{"compound": "tetragonal PdCu₄", "space_group": "P4₂/m", "method": "r2SCAN meta-GGA", "lattice constant a [angstrom]": 5.822, "c lattice constant [angstrom]": 7.205, "experiment": "a = 5.826, c = 7.328 Å (diffraction)"}
{"compound": "ZnTe", "system": "interstitial Cu", "method": "r²SCAN+rVV10", "remark": "the guest may have taken a host atom's site", "Bader charge of the Cu atom in charge state -1 [e]": 0.19}
{"compound": "gas-phase electron-impact dissociative ionization e + SrI₂ → SrI⁺ + I + 2e", "method": "CCSD(T)//ωB97X-D3(BJ)", "remark": "not checked against measurements", "thermochemical reaction threshold ΔE(0 K) [eV]": 9.24}
{"compound": "the reaction CH4* → CH3* + H* on Si-terminated TiSi(210) (axes b < c < a)", "method": "optB88-vdW//rev-vdW-DF2", "remark": "not checked against measurements", "reaction energy with each species adsorbed separately [eV]": 0.48}
{"compound": "pair of neutral Sb and Pt atoms in vacuum", "system": "lowest state found, a positive value means Pt is the positive end of the dipole", "method": "scalar-relativistic r²SCAN", "dipole moment function μ(R) at R = 1.5 Å [D]": -0.47, "dipole moment function μ(R) at R = 1.6 Å [D]": -0.25, "dipole moment function μ(R) at R = 1.8 Å [D]": -0.15, "dipole moment function μ(R) at R = 2 Å [D]": -0.30, "dipole moment function μ(R) at R = 2.2 Å [D]": -0.58}
{"compound": "Hf-substituted wurtzite Al₀.₇₅Sc₀.₂₅N (cation-site fraction 6.25%) with compensating cation vacancies (cation-site fraction 2.08%)", "system": "film orientation (0001), -2% biaxial strain, Al₃₂Sc₁₂Hf₃N₄₈ simulation cell, one quasi-random structure", "method": "r2SCAN meta-GGA", "remark": "not checked against measurements", "static dielectric constant in the c-plane, strain-clamped": 9.30, "clamped static relative permittivity along the c axis": 13.65}
{"compound": "orthorhombic NiSi (110) surface", "space_group": "Pnma", "system": "outer planes as cut: Si/Si/Ni2/Si at depths of 0.0/0.4/0.9/1.4 Å, axes: 5.2 × 3.4 × 5.6 Å", "method": "optB88-vdW//rev-vdW-DF2", "remark": "not checked against measurements", "surface energy γ (at mid-range chemical potentials) [J/m^2]": 1.76}
{"compound": "orthorhombic MoN", "space_group": "Pnma", "system": "vacancy-mediated migration of W, replacing molybdenum, paired with a molybdenum vacancy, axes b < c < a, rich limits from the pure elements or spontaneous vacancy formation, competing compounds not considered", "method": "PBEsol on r²SCAN geometries", "remark": "the same calculation in r2SCAN missed its lab check; the perfect host can distort, which makes this less sure; diffusion in real samples may be far faster", "diffusion activation energy at the equilibrium vacancy concentration under Mo-rich conditions [eV]": 4.05, "diffusion activation energy at the equilibrium vacancy concentration under N-rich conditions [eV]": 2.98}
{"compound": "ligand-transfer intermediate in the gas-phase reaction WOCl₄ + AlH(CH₃)₂ → WH(O)Cl₃ + Al(CH₃)₂Cl", "system": "singlet state, after bond formation but before bond cleavage", "method": "ωB97M-V//ωB97X-D3(BJ) (ωB97X-V for some structures)", "remark": "not checked against measurements", "298 K enthalpy referenced to the isolated reactants [kJ mol⁻¹]": -100.5}
{"compound": "α-cristobalite SiO2(101) with 4.9 single silanols per nm²", "system": "adsorbed product of the step O-TaCl4* + AlMe3 → O-TaMeCl3* + AlMe2Cl (earlier: TaCl5 binds at O-H and loses Cl as HCl), coverage 0.61 per nm²", "method": "r²SCAN on r²SCAN+rVV10 geometries", "remark": "the product may have lower forms", "ΔVL on adsorption with respect to the adsorbate-free substrate [eV]": 0.03}
{"compound": "Cu native-oxide surrogate, Cu₂O(100) with 5.6 bridging OH per square nanometer", "system": "MoCl5 adsorbed on a full inhibitor layer of (dimethylamino)trimethylsilane (bound by SiMe3(NMe2) + H* → SiC3H9* + C2H7N; 2.8 per nm²), less one molecule per cell,, 1.43 nm² periodic slab model", "method": "transition-state theory on HSE06-D3(BJ)//r²SCAN+rVV10", "remark": "not checked against measurements; its electronic state is in doubt; with estimated vibrations", "Arrhenius activation energy of molecular desorption at 400 °C [eV]": 2.14, "decadic logarithm of the molecular desorption rate constant in s⁻¹ at 250 °C": -4.1, "decadic logarithm of the molecular desorption rate constant in s⁻¹ at 400 °C": 0.6, "decadic logarithm of the molecular desorption rate constant in s⁻¹ at 550 °C": 3.5}
{"compound": "gas-phase reaction MnCp(CO)2(CNMe) → MnCp(CO)(CNMe) + CO", "system": "CNMe: methyl isocyanide", "method": "PBE0-D3(BJ)", "interatomic distance from manganese to the carbon atom of the leaving ligand in the reactant [angstrom]": 1.767, "total bond order to the leaving ligand (Wiberg-Mayer analysis)": 1.05, "relaxed force constant of the cleaved bond, before cleavage [N/m]": 344, "sum of Bader atomic charges over the leaving ligand in the reactant [e]": -0.28, "De (frozen fragment geometries) [kJ mol⁻¹]": 243}
{"compound": "H/Si(100)-(2×1) (two H per dimer, one on each atom)", "system": "one impact of a neutral 25 eV Ar atom, incident along the normal, on a line that passes 1.92 Å from Si 1.2 Å below the top and 0.14 Å from Si 2.5 Å below the top, slab at 0 K, at the moment of the greatest force on the projectile", "method": "PBEsol on r²SCAN geometries", "remark": "not checked against measurements; one trajectory, not a mean", "E_pot relative to the resting slab plus the isolated projectile [eV]": 12.89}
{"compound": "Ge(100)-(2×1), with one OH and one H on each dimer, and every OH on the same side of the row", "system": "band of the Si-O stretch of O bonded to Ge and Si (mixed with the Ge-O stretch of O bonded to Ge and Si; one mode per cell) at the reacting site after the step O-H* + SiMe3(NMe2) → O-SiMe3* + HNMe2, 1.3 nm² cell", "method": "r²SCAN+rVV10", "remark": "the product may have lower forms", "harmonic frequency ω [cm^-1]": 902, "harmonic wavenumber ν̃ of the deuterated analogue (D instead of H) [cm^-1]": 901}
{"compound": "gas-phase dissociative electron attachment e⁻ + HfCp2Me → HfCp2⁻ + CH3", "method": "B2GP-PLYP-D3(BJ)//ωB97X-D3(BJ)", "remark": "not checked against measurements", "thermochemical reaction threshold ΔE(0 K) [eV]": 3.02}
{"compound": "amorphous Si₃N₄, surface groups: 4.3 NH₂/nm² + 4.3 NH/nm²", "system": "(cyclopentadienyl)tris(dimethylamido)hafnium adsorbed on a full inhibitor layer of trichloro(propyl)silane (bound by Si(nPr)Cl3 + H* → SiC3H7Cl2* + HCl; 2.6 per nm²), 1.16 nm² periodic slab model", "method": "HSE06-D3(BJ)//r²SCAN+rVV10", "remark": "not checked against measurements; one patch of a glass that a learned potential made; the slab has a lower form", "energy change on adsorption of the intact molecule (negative if bound) [eV]": -0.83}
{"compound": "the reaction RuHOF3* + H* → RuOF3* + H2* on Ru(0001)", "method": "r²SCAN+rVV10//rev-vdW-DF2", "remark": "this method puts whole depositions too far uphill", "reaction energy with each species adsorbed separately [eV]": 0.23}
{"compound": "alpha-Al₂O₃", "system": "vacancy-Cl pair (Vac_O–Cl_O), charge 0, spin 1/2, about C1 symmetry, nucleus: Al with 5 O at 1.82 to 2.06 Å, 2.56 Å from the atom with the most spin", "method": "DD-PBE0 on HSE06 geometries", "²⁷Al quadrupolar coupling constant [MHz]": -9.87, "spin-up minus spin-down electron count in the atom's Voronoi cell [electrons]": 0.213}
{"compound": "Pt5Ga3", "space_group": "Cmmm", "system": "r2SCAN structure, axes c < a < b", "method": "DFT (PBEsol)", "remark": "the lattice has imaginary phonons at 295 K in one or more functionals", "specific Sharvin conductance, (111) plane [×10¹⁵ S/m²]": 0.526}
{"compound": "amorphous In-Ga-Zn oxide (In:Ga:Zn = 4:1:1)", "system": "In atom (bonded to 5 O; 3.57 Å from the defect) at an O vacancy holding one H (charge -1; as H on metal; the missing O was bonded to 2 In and 1 Ga; nearest metals In at 1.7 Å, In at 1.8 Å, In at 2.1 Å, In at 3.0 Å and In at 3.6 Å)", "method": "HSE06 on r²SCAN geometries", "remark": "such values missed their lab check, which had only other elements; a learned potential made the glass; it may ionize in a larger cell; metals trap two of the electrons, and in HSE06 such forms are almost never as stable as charge +1", "¹¹⁵In quadrupole coupling C_Q (eQV_zz/h) [MHz]": 218}
{"compound": "Ta-doped β-Ga₂O₃ (C2/m, 4.17% of Ga sites substituted, 1.6×10²¹ cm⁻³)", "system": "uncharged dopants in a regular array, each next to 6 oxygen atoms, r2SCAN lattice as before doping, SOC ignored", "method": "LAK on r²SCAN geometries", "remark": "not checked against measurements", "band velocity at the Fermi surface normalized to the undoped band's (corrected for the dopant array's band folding)": 0.96, "spectral weight of the unfolded band at the Fermi surface [%]": 95, "Ta-projected weight of the band at EF [%]": 2.4, "pre-doping band weight on the replaced atom at EF [%]": 2.1}
{"compound": "gaseous Ru(C2H4)", "system": "name: (ethylene)ruthenium", "method": "binary-encounter-Bethe (BEB) theory on Hartree-Fock orbitals with an ωB97M-V threshold", "remark": "not checked against measurements; Hartree-Fock's electronic state may differ from DFT's", "Maxwell-averaged electron ionisation rate coefficient ⟨σv⟩ at Te = 2 eV [m³/s]": 1.3e-15, "Maxwell-averaged electron ionisation rate coefficient ⟨σv⟩ at Te = 3 eV [m³/s]": 6.6e-15, "Maxwell-averaged electron ionisation rate coefficient ⟨σv⟩ at Te = 5 eV [m³/s]": 2.9e-14, "Maxwell-averaged electron ionisation rate coefficient ⟨σv⟩ at Te = 10 eV [m³/s]": 1.1e-13}
{"compound": "monoclinic HfO2", "space_group": "P21/c", "system": "F on O's site next to a vacancy of O, charge -1, on the O site with 4 Hf at 2.14 to 2.25 Å and the O site with 3 Hf at 2.04 to 2.14 Å", "method": "r2SCAN meta-GGA", "remark": "such values missed their lab check", "initial-state O 1s core-level binding energy shift relative to the pristine crystal, averaged over 2 atoms at 3.9 Å from the defect center (lower value of 2 inequivalent site types at that distance) [eV]": -0.15, "initial-state O 1s core-level binding energy shift relative to the pristine crystal for an atom 3.9 Å from the defect center (higher value of 2 inequivalent site types at that distance) [eV]": -0.05, "O 1s initial-state CLS (binding-energy scale, perfect-crystal reference) of one atom at a distance of 4.3 Å from the defect centre [eV]": -0.41, "O 1s initial-state CLS (binding-energy scale, perfect-crystal reference) of one atom at a distance of 4.5 Å from the defect centre [eV]": -0.08}
{"compound": "the gas-phase oxidative addition CoCp(CO) + CH3OH → CoH(CH3O)Cp(CO)", "method": "transition-state theory with Eckart tunneling on r²SCAN-D4//ωB97X-D3(BJ)", "remark": "the same calculation in ωB97M-V missed its lab check on rates; needs a change of spin, so may be far slower; may be far slower at low pressure", "log10 of the high-pressure-limit rate constant (cm³ molecule⁻¹ s⁻¹) for the singlet pathway at 100 °C": -20.6, "log10 of the high-pressure-limit rate constant (cm³ molecule⁻¹ s⁻¹) for the singlet pathway at 200 °C": -19.5, "log10 of the high-pressure-limit rate constant (cm³ molecule⁻¹ s⁻¹) for the singlet pathway at 300 °C": -18.8, "log10 of the high-pressure-limit rate constant (cm³ molecule⁻¹ s⁻¹) for the singlet pathway at 400 °C": -18.2}
{"compound": "fcc Cu Σ17(410)[001] STGB with a solute Zr atom", "system": "1 solute atom per 0.79 nm²", "method": "r2SCAN meta-GGA", "remark": "this method missed its lab check", "solute segregation energy to the lowest-energy site from a substitutional site in bulk Cu (negative if bound) [eV]": -1.80}
{"compound": "(101̄0) surface of fluorinated wurtzite-type ZnO, 11.9 F atoms/nm²", "system": "reaction Zn(NMe2)* + F* → Zn vacancy + ZnF(NMe2)(g) at a top Zn atom (originally bonded to 4 F and 1 O), in-plane supercell area: 1.34 nm2", "method": "HSE06-D3(BJ)//r²SCAN+rVV10", "remark": "not checked against measurements; the surface is metastable, as it has a lower form", "ΔE_des of the etch product [eV]": 3.09}
{"compound": "Σ11 (113) symmetric tilt grain boundary about the [11̄0] axis in fluorite CoSi₂, with B substituting for Si", "system": "1.07 solutes per nm² of boundary", "method": "r2SCAN meta-GGA", "minimum B-Si internuclear distance [angstrom]": 2.05, "minimum B-Co internuclear distance [angstrom]": 2.10, "expansion normal to the boundary relative to the clean boundary [angstrom]": -0.05}
{"compound": "In-Ga-Zn oxide (amorphous, 2:1:2 metal atomic ratio)", "system": "O atom (neighbours Zn at 1.88 Å (which has 3 O), Zn at 1.94 Å (4 O), In at 2.03 Å (6 O); 3.02 Å from the defect) at an O vacancy (charge 0; the missing O was bonded to 1 In and 3 Zn; nearest metals Zn at 1.5 Å, Zn at 1.6 Å, In at 2.0 Å, Zn at 3.1 Å and Ga at 3.6 Å), 1 eV broadening applied, energy calibrant: measured ZnO peak", "method": "r²SCAN with a full core hole", "remark": "not checked against measurements; a learned potential made the glass", "absolute height of the 1st of 3 peaks in the oxygen K-edge absorption spectrum [Mb]": 0.92, "X-ray absorption cross-section σ at the 2nd of 3 O K-edge peaks [Mb]": 0.77, "O K-edge NEXAFS cross section at the 3rd of 3 maxima [Mb]": 0.38}
{"compound": "SiO₂/4H-SiC (polar faces, model 2)", "system": "C atom (bonded to 1 C at 1.69 Å and 3 Si at 1.90 to 1.91 Å; 0.0 Å from the defect's centre; at the interface at the Si face (0001) of 4H-SiC) at a C dangling bond (backed by three Si, a C adatom over a second-layer C) (charge +1; at the interface at the Si face (0001) of 4H-SiC) in a stack", "method": "PBEsol ΔSCF on HSE06 geometries", "remark": "atoms' shifts narrowly missed their lab check; one small model of the interface", "change in the same atom's C 1s binding energy on introducing the defect [eV]": 1.70, "contribution of initial-state effects to the carbon 1s XPS shift compared with the same atom without the defect [eV]": 1.83, "final-state contribution to the C 1s core-level shift relative to the same atom without the defect [eV]": -0.13}
{"compound": "uptake of one C₄H₆O₆ molecule by [NbO(OH)₃(H₂O)₂](aq) to produce [Nb(C₄H₄O₆)(OH)₃(H₂O)](aq) with loss of 2 H₂O", "system": "ligand, in any protonation state: L-tartrate", "method": "ωB97M-V/SMD//B3LYP-D4 with 12 explicit outer waters", "remark": "not checked against measurements, and ωB97M-V/SMD's mean absolute error on binding constants is 1.8 log units", "logarithmic equilibrium constant log K at 25 °C": 6.2, "standard Gibbs free energy of reaction at 25 °C [kJ mol⁻¹]": -35.3}
{"compound": "gas-phase DI process e⁻ + FeH₂(CO)₂ → FeH₂(CO)⁺ + CO + 2e⁻ accompanied by isomerization of the fragment ion", "method": "B2GP-PLYP-D3(BJ)//ωB97X-D3(BJ)", "remark": "not checked against measurements", "thermochemical reaction threshold ΔE(0 K) [eV]": 7.78}
{"compound": "low-density amorphous structure of InGaZnO₄ at 5.24 grams per cubic centimetre", "system": "O atom (bonded to 2 In and 1 Zn; 3.15 Å from the defect) at interstitial H (charge -1; as H on metal; nearest metals In at 1.9 Å, In at 2.1 Å, Ga at 3.1 Å, Zn at 3.3 Å and Zn at 3.5 Å)", "method": "r2SCAN meta-GGA", "remark": "such values missed their lab check; a learned potential made the glass; usually not the lowest form at this charge", "¹⁷O quadrupolar coupling constant C_Q [MHz]": 5.93, "electric-field-gradient (EFG) asymmetry η": 0.61}